Calculations on ordered Ga0.25In0.25Al0.5N (space group C2/m) (uniaxial strain ε = +1.5% along [001]) with HSE06 yield a calculated Eg (direct) of 3.592 eV, an energy relative to the unstrained structure of 2.130 meV per atom and a σ_uniaxial (tensile > 0) of 4.563 GPa.
Calculations on Br5 Cu1 Li4 (space group R3m) (uniaxial strain ε = +2% along [11-20]) with PET-MAD-S 1.6 (machine-learned potential) yield an atomic volume of 24.4 Å³ per atom.
With r2SCAN, we obtain for Cl6 Sn1 Zn1 (space group P312) a G_VRH of 18.75 GPa, a VRH-averaged elastic modulus E of 49.05 GPa, a C11 of 68.15 GPa, a C12 of 29.19 GPa and a C13 of 27.14 GPa.
Calculations on Pd3Co (space group P63/mmc) (+1.5% biaxial strain in the (0001) plane, other dimensions held) with PBEsol yield an average nearest-neighbour interatomic distance of 2.678 Å, a shortest center-to-vertex distance in the Pd coordination polyhedron of 2.677 Å and a maximum distance from Pd to its first-shell neighbors of 2.787 Å.
With PBEsol+DMFT, we obtain for Fe2Ni9Sn (space group P4/mmm) a largest long-lived d-shell local moment in the paramagnetic state of 2.545 μ_B and a largest instantaneous d-electron local moment of 2.764 μ_B.
Calculations on LaBrClI (space group P-1) with r2SCAN yield a calculated Eg (direct) of 3.067 eV.
With HSE06, we obtain for Mg2Zn3S2Te3 (space group R3m) (-1% uniaxial strain along [1-100]) a cell length a of 4.186 Å, a c-axis length of 52.14 Å, a calculated density of 4.325 g/cm3, an average nearest-neighbour interatomic distance of 2.497 Å, a shortest center-to-vertex distance in the S coordination polyhedron of 2.345 Å and a maximum distance from S to its first-shell neighbors of 2.518 Å.
With PET-OMat-S (machine-learned potential), we obtain for Ca1 Co1 Fe1 Ge2 (space group I-4m2) a C44 of 55.48 GPa, a ν (Hill average) of 0.253, a longitudinal wave speed cL in a polycrystal of 5.185 km s⁻¹, a polycrystalline shear wave velocity of 2.983 km s⁻¹ and a Debye temperature from elastic constants of 386.6 K.
Calculations on Fe6Cu3PdNi2 (space group P4/mmm) (-1.5% biaxial strain in the (001) plane) with HSE06 yield a mean density of states in a window of roughly ±0.4 eV centred on EF of 0.407 states/eV per atom, a spin polarisation in the vicinity of the Fermi level of -46.86 % and a largest atomic spin magnetic moment of 3.230 μ_B.
Calculations on VMnGaC (space group P-6m2) with r2SCAN (remark: doubtful) yield an atomic volume of 11.7 Å³ per atom.
Calculations on Mn3 Sn2 (space group Pnma) (under biaxial strain of -2.25% in the (001) plane) with HSE12 yield a calculated band gap of 0.00 eV.
With PBEsol, we obtain for Bi1 Sb1 Te1 (space group Pnma) an incompressibility of 32 GPa.
With revTPSS, we obtain for Mg1 Pb2 Sn2 Te5 (space group R3m) a calculated Eg (direct) of 0.510 eV.
With r2SCAN, we obtain for BaAu2AlGa (space group Pmm2) a maximum distance from Au to its first-shell neighbors of 2.714 Å.
With r²SCAN+D3(BJ), we obtain for C14H22CuN4 (space group P-1) (at 1 GPa) a cell length a of 7.068 Å, a lattice parameter b of 8.711 Å, a c-axis length of 10.43 Å, a calculated density of 1.659 g/cm3, an average nearest-neighbour interatomic distance of 1.135 Å and a shortest center-to-vertex distance in the C coordination polyhedron of 1.079 Å. When C14H22CuN4 (P-1) is measured, a = 7.916, b = 8.889, c = 10.77 Å (single crystal, 173 K, single-crystal diffraction, on the paper's own axes).
Calculations on Al1 Ir1 Li1 V1 (space group F-43m) with MS2 yield a ΔHf of -0.57 eV per atom.